ZnIn$_4$P$_4$O [R3m, no. 160] by DFT (r2SCAN) → V/N 23.3 Å³/atom
ε-Bi2O3 [Pccn], -3.6% biaxial strain in the (001) plane by DFT-PBEsol → V/N 16.5 Å³/atom [lab value: unstrained Bi2O3 (Pccn): volume = 17.62 Å³/atom (293 K, diffraction)]
Hf$_2$IrPdSi$_2$ [P2$_1$/m, no. 11] by DFT-PBEsol → V/N 15.6 Å³/atom
BaCu$_2$S$_4$ [I4$_1$/a, no. 88] by DFT (r2SCAN) → V/N 22.9 Å³/atom
AgAlSe$_2$ (silver aluminium selenide) [Pna2$_1$, no. 33] by DFT-PBEsol → V/N 24.1 Å³/atom [lab value: AgAlSe2 (I-42d): volume = 23.83 Å³/atom (diffraction)]
ordered Pb$_2$HgSe$_{2.5}$Te$_{0.5}$ [P-3m1, no. 164] by DFT-PBEsol → V/N 27.2 Å³/atom
Pt3In [I4/mmm] by HSE12s → V/N 16.1 Å³/atom [lab value: Pt3In (Pm-3m): volume = 15.86 Å³/atom (diffraction)]
ordered BiPSe$_2$Te$_{0.25}$S$_{0.75}$ [Pm, no. 6] by rev-vdW-DF2 → V/N 25.6 Å³/atom
In4GaP3As2 [Imm2], -1% biaxial strain in the (001) plane by DFT-PBEsol → V/N 25.0 Å³/atom
Y5PAs4 [Immm] by PET-OMat-S (machine-learned potential) → V/N 24.4 Å³/atom
LiNbPtZn [F-43m] by HSE12s → V/N 14.4 Å³/atom
ordered GaTa$_{0.5}$Nb$_{0.5}$O$_4$ [Cmmm, no. 65], at 6 GPa by PET-OMat-S (machine-learned potential) → V/N 11.0 Å³/atom